According to MACE-MPA-0 (machine-learned potential), Ga1 In3 Pd8 Sc2 Zn2 [Immm] (remark: doubtful: it relaxed to a cell whose proportions differ from the given one's by over 8%) has a volume of 16.7 Å³/atom.
At the DFT-PBEsol level, B2 C1 S1 [I4̄2d] shows a volume of 8.7 Å³/atom.
According to DFT-PBEsol, Ag1 Cu1 Ga4 [P4/mmm] has a volume of 17.3 Å³/atom.
At the DFT-PBEsol level, Co3 Ga4 Mn1 [P4/mmm] shows a volume of 11.8 Å³/atom.
According to r2SCAN+SOC, Al2 B2 Ga1 N5 [Imm2] has a volume of 8.6 Å³/atom.
At the HSE06+D3 level, Hg1 Po1 Se2 [C2/m] shows a volume of 29.1 Å³/atom.
According to PET-OMAD-S (machine-learned potential), Ag8 Pt1 [I4/mmm] has a volume of 16.4 Å³/atom.
At the rVV10 level, S3 Sb2 [P2₁/c] shows a volume of 26.6 Å³/atom. Experimentally, S3 Sb2 (Pnma) has a volume of 24.41 Å³/atom (diffraction).